{"formula": "monoclinic lanthanum orthoniobate", "xc": "r2SCAN+U", "V/N [Å³ per atom]": 14, "lab value": "volume 13.95 Å³/atom (diffraction)"}
{"formula": "Ta3S2", "sg": "Aem2, orthorhombic", "xc": "r2SCAN+rVV10", "V/N [Å³ per atom]": 18, "lab value": "volume 18.05 Å³/atom (diffraction)"}
{"formula": "Ge5F12", "sg": "P21/c", "xc": "r2SCAN", "V/N [Å³ per atom]": 15, "lab value": "volume 15.12 Å³/atom (diffraction)"}
{"formula": "Cs12PbHg11Sb12Se36", "sg": "Cm", "xc": "HSE06", "V/N [Å³ per atom]": 35}
{"formula": "Ca2Bi2Se5", "sg": "P-3m1", "xc": "r2SCAN+rVV10", "V/N [Å³ per atom]": 28}
{"formula": "In3Rh4Nd2", "sg": "Cmce, orthorhombic", "xc": "r2SCAN", "V/N [Å³ per atom]": 20}
{"formula": "BaZnAsF", "sg": "P4/nmm", "xc": "r2SCANh", "V/N [Å³ per atom]": 21}
{"formula": "In3Rh4Sc", "sg": "I4/mmm, tetragonal", "xc": "LDA", "V/N [Å³ per atom]": 16}
{"formula": "Bi2GaBa", "sg": "C2/c, monoclinic", "xc": "r2SCAN", "V/N [Å³ per atom]": 33}
{"formula": "Pt2Mo", "sg": "Immm, orthorhombic", "xc": "r2SCAN", "V/N [Å³ per atom]": 15, "lab value": "volume 15.06 Å³/atom (diffraction)"}
{"formula": "defect chalcopyrite magnesium gallium selenide", "xc": "r2SCAN+rVV10", "V/N [Å³ per atom]": 25}
{"formula": "Ba7CdTa32O88", "sg": "P312", "xc": "r2SCAN", "V/N [Å³ per atom]": 13}